{"compound": "BaSrRu2O6", "space_group": "Imm2", "system": "(001) plane strained biaxially by -2%", "method": "LDA", "volume [Å³/atom]": 11.6}
{"compound": "MoCrO5S", "space_group": "Pm", "system": "(001) plane strained biaxially by -1%", "method": "LDA", "remark": "doubtful: it relaxed to a cell whose proportions differ from the given one's by over 8%", "volume [Å³/atom]": 15.2}
{"compound": "β-trimagnesium diarsenide", "space_group": "P-3m1", "system": "(10-10) plane strained biaxially by +2%", "method": "PBE+D3(BJ)", "volume [Å³/atom]": 21.6, "measured": "unstrained Mg3As2 (Pn-3m): volume 22.70 Å³/atom (diffraction)"}
{"compound": "Sr2OBr2", "space_group": "Cmmm", "method": "WC", "volume [Å³/atom]": 25.4}
{"compound": "TiNbAlC", "space_group": "P-3m1", "method": "PET-MAD-S 1.6 (machine-learned potential)", "volume [Å³/atom]": 14.2}
{"compound": "NiPbC", "space_group": "F-43m", "method": "PBEsol", "volume [Å³/atom]": 15.2}
{"compound": "Mg2PdAg", "space_group": "P4/mmm", "system": "(110) plane strained biaxially by +3.6%", "method": "r²SCAN", "volume [Å³/atom]": 17.6}
{"compound": "Pb2CoCdO4", "space_group": "P4/mmm", "method": "rVV10", "remark": "doubtful", "volume [Å³/atom]": 15.9}